DFT results

1. Ga3Rh [Pm-3m, No. 221]: DFT (LDA) density of states within about 0.2 eV of the Fermi level 0.555 states/eV per atom
2. Li2MgSe4Si [Pmn21, No. 31]: DFT-PBEsol (remark: doubtful) hole mass (harmonic mean over directions) 1.204 m_e
3. C2Co4LaNi2Sc [I4/mmm, No. 139]: DFT (LDA) volume 11.4 Å³/atom
4. C2GeMg3N6 [C2/m, No. 12]: DFT (r2SCAN) density 2.990 g/cm³, mean distance to the nearest neighbour 1.558 Å, lattice constant a 5.729 Å, lattice constant b 9.865 Å, lattice constant c 5.176 Å, β of the conventional cell 105.6 °
5. Ge2MoSi2W [Cmmm, No. 65]: DFT-PBEsol lowest optical phonon at the zone centre (negative if imaginary) 157.8 cm⁻¹, electron-phonon coupling constant λ 0.111, electrons' mean free path at 300 K 27.62 nm
6. 3R-TaS2 [R3m], +2% biaxial strain in the (0001) plane, other dimensions held: HSE06+D3(BJ) (remark: without LO-TO splitting) highest zone-center phonon frequency 417 cm-1; vs measured: unstrained TaS2 (2H, P63/mmc): highest zone-centre phonon 404 cm⁻¹ (single crystal, 300 K, Raman spectroscopy)
7. AsCuPd [P4/nmm, No. 129]: DFT (LDA) density of states within about 0.2 eV of the Fermi level 0.437 states/eV per atom
8. Cl6InTlZn [P312, No. 149]: hybrid DFT (HSE06) density 3.717 g/cm³, mean distance to the nearest neighbour 2.575 Å, lattice constant a 6.519 Å, lattice constant c 7.250 Å, mean distance from the Zn site to its 6 nearest neighbours 2.482 Å
9. N2PSTi4 [P-6m2, No. 187]: HSE12s volume 11.8 Å³/atom
10. AsBi4Ga2In3 [Imm2, No. 44]: PET-MAD-S 1.6 (machine-learned potential) (remark: metallic, and in good metals electrons carry most of the heat; the lattice part leaves out scattering by electrons, so may be too high) lowest optical phonon at the zone centre (negative if imaginary) 30.70 cm⁻¹, mean lattice thermal conductivity at 300 K 6.029 W/(m K), mean lattice thermal conductivity at 300 K with a single isotope of each element 6.041 W/(m K)
11. SnZn3Se3Te [P3m1]: DFT (r2SCAN) volume 26.9 Å³/atom
12. AlRh3 [I4/mmm, No. 139]: hybrid DFT (HSE06) calculated band gap 0.00 eV
13. AsBaO6Pd [P312, No. 149]: r2SCAN+rVV10 density of states within about 0.2 eV of the Fermi level 0.595 states/eV per atom
14. AuNbTi [P4/nmm, No. 129]: DFT-PBEsol volume 16.8 Å³/atom
15. CuRuY [Imma, No. 74]: N12 density of states within about 0.2 eV of the Fermi level 0.640 states/eV per atom
16. D022 Ga3Nb, -0.8% uniaxial strain along [001]: PBEsol+SOC calculated band gap 0.00 eV